{"formula": "KMgSb", "sg": "P4/nmm", "xc": "PBE", "harmonic average of the effective mass of holes over crystal directions [m_e]": 0.536}
{"formula": "AuCu3-type YIn3", "sg": "Pm-3m", "xc": "PET-OMAD-S (machine-learned potential)", "mean atomic volume [Å³ per atom]": 23.8, "observed": "volume = 24.33 Å³/atom (diffraction)"}